Q: What does r2SCAN+rVV10 give for K₂PtTe₂ (No. 71)?
A: The bulk modulus B is 28 GPa.

Task: estimate the r2SCAN+rVV10 result for Cs2GeCl4 (Fmm2).
Answer: bulk modulus B 17 GPa

Q: What does r²SCAN give for Li₇Pt₂Ag₉Sn₆ (No. 25)?
A: The bulk modulus B is 76 GPa.

Q: What does r2SCAN+rVV10 give for NaMg₂AlTe₄ (No. 121)?
A: The bulk modulus B is 34 GPa.

Q: What does r2SCAN+rVV10 give for HfWMoC₂N₂H₂ (No. 156)?
A: The bulk modulus B is 137 GPa.

Q: What does r²SCAN give for Zn₂Ge₃O₈ (No. 15)?
A: The bulk modulus B is 127 GPa.

Q: What does r²SCAN give for KSrIrTaO₆ (No. 216)?
A: The bulk modulus B is 204 GPa.

Task: estimate the r2SCAN+rVV10 result for BaSrZrWO₄N₂ (No. 9).
Answer: bulk modulus B 137 GPa

Q: What does r²SCAN give for ordered Rb₀.₅Na₀.₅HoO₂ (No. 187)?
A: The bulk modulus B is 92 GPa.

Q: What does r²SCAN give for KZr₄N₅ (No. 166)?
A: The bulk modulus B is 170 GPa.

Task: estimate the r²SCAN result for TaPt (P4/nmm).
Answer: bulk modulus B 249 GPa

Q: What does LDA give for Cs₂BaSiO₄ (No. 12)?
A: The bulk modulus B is 51 GPa.

Task: estimate the r²SCAN result for Cs₅In(CN₂)₃ (No. 1).
Answer: bulk modulus B 18 GPa

Q: What does GGA-PBEsol give for Pd₂HfGa (No. 194)?
A: The bulk modulus B is 171 GPa.

Q: What does r2SCAN+rVV10 give for KGaTe₂ (No. 15)?
A: The bulk modulus B is 19 GPa.

Task: estimate the r²SCAN result for CuZnPS₄ (No. 82).
Answer: bulk modulus B 51 GPa

Q: What does r²SCAN give for Sc₃V₆C₈ (No. 148)?
A: The bulk modulus B is 202 GPa.

Q: What does r²SCAN give for Hf3Sn2C2 (R-3m)?
A: The bulk modulus B is 140 GPa.

Task: estimate the r²SCAN result for YHfRu₂ (No. 225).
Answer: bulk modulus B 164 GPa

Task: estimate the r²SCAN result for FeCo2B (Pnma).
Answer: bulk modulus B 233 GPa

Q: What does r²SCAN give for HfTiO4 (C2/c)?
A: The bulk modulus B is 178 GPa.
In the lab, HfTiO4 (columbite-type (alpha-PbO2), disordered cations, Pbcn) shows a bulk modulus of 147 GPa (ceramic, 300 K, high-pressure x-ray diffraction).

Task: estimate the r²SCAN result for Hf₁₆C₁₅ (No. 166).
Answer: bulk modulus B 233 GPa

Q: What does GGA-PBEsol give for Ni₂Ge (No. 189)?
A: The bulk modulus B is 193 GPa.

Task: estimate the r²SCAN result for KSc₃₅As₂₈Te₁₄ (No. 147).
Answer: bulk modulus B 23 GPa